Computed values

Within r2SCAN meta-GGA, tetragonal In₂Rh₄HfSi [P4/mmm] is found to have a V/N of 16 Å^3/atom.

trigonal Ge₄SiC [P3m1] was studied in GFN1-xTB (tight binding), where its V/N equals 20 Å^3/atom.

monoclinic V₂CuSe₄ [C2/m] was studied in DFT (PBEsol), where its V/N equals 17 Å^3/atom.

Within r2SCAN meta-GGA, Ca2LiGa3Al4 [P-4m2] is found to have a V/N of 20 Å^3/atom.

Within TPSS, marcasite iron disulphide is found to have a V/N of 14 Å^3/atom. Experiment gives it a volume of 13.61 Å³/atom (diffraction).

tetragonal InS (indium monosulfide) [I4/mmm] (under an applied pressure of 0.5 GPa) was studied in HSE06 hybrid DFT, where its V/N equals 22 Å^3/atom. Experiment gives InS (Pnnm) at ambient pressure a volume of 23.29 Å³/atom (diffraction).

Within DFT (PBEsol), MgCdHg2Se4 [P3m1] (P3m1 order with 20% unlike pairs) is found to have a V/N of 28 Å^3/atom.

Within PBEsol+D3(BJ), tetragonal La₂Na₂SbCl₅ [I4/mmm] (under an applied pressure of 0.5 GPa) is found to have a V/N of 31 Å^3/atom.